Calculated properties

Compound; Space group; Functional; Volume [Å³/atom]; experiment
Ti2NbBi; P4/mmm, No. 123; r2SCAN meta-GGA; 18.9; -
Be2B6N7; R-3m; r2SCAN meta-GGA; 6.2; -
ZnWO4 (zinc tungsten oxide); P2/c, No. 13; r2SCAN+rVV10; 10.8; volume = 11.07 Å³/atom (293 K, diffraction)
ordered Au3Se0.5S1.5; P1, No. 1; r2SCAN+D4; 24.8; -
V3Os5Si; R-3; r2SCAN meta-GGA; 13.4; -
LiVMoO6; Cm, No. 8; r2SCAN meta-GGA; 11.6; -
NbRh; P2/m, No. 10; r2SCAN meta-GGA; 15.7; NbRh (P4/mmm): volume = 15.38 Å³/atom (diffraction)
CsAlTe2; I4/mcm, No. 140; HSE06 hybrid DFT; 38.1; -
ZnB2O4 (zinc metaborate); C2, No. 5; HSE06 hybrid DFT; 9.8; -
KVF4; Cmcm, No. 63; r2SCAN+U; 15.3; -
Ba2La2Cu2Ti2O11; P4/mmm, No. 123; r2SCAN meta-GGA; 12.9; -
LiSrSb; Pnma; r2SCANh; 27.5; volume = 27.29 Å³/atom (diffraction)
Tl2AlF5; Cmcm, No. 63; DFT (PBE); 19.4; volume = 19.32 Å³/atom (diffraction)
spherocobaltite (cobaltous carbonate); -; r2SCAN+U; 9.4; volume = 9.39 Å³/atom (diffraction)
CsLuTe2; R-3m, No. 166; r2SCAN+rVV10; 37.4; -
rhombohedral barium metatitanate; R3m, No. 160; r2SCAN+U; 13.0; volume = 12.84 Å³/atom (diffraction)
zinc-blende CdSe; F-43m; r2SCAN+rVV10; 28.4; CdSe (P63mc): volume = 28.05 Å³/atom (diffraction)
Cs2BaS2; Ibam, No. 72; r2SCAN meta-GGA; 44.6; -
LiMn2Cl6; Fdd2, No. 43; r2SCAN+U; 23.2; -
YBiV2O8; I-4m2; r2SCAN meta-GGA; 13.8; -
Sr2MnIrO6; I4/m, No. 87; r2SCAN+U; 12.2; -
B2 ScPt; Pm-3m, No. 221; r2SCAN meta-GGA; 17.7; volume = 17.45 Å³/atom (diffraction)
Na2AcAuO2; P-3m1, No. 164; r2SCAN meta-GGA; 20.1; -
Zr3Si2O4; I4/mmm, No. 139; DFT (PBE); 13.8; -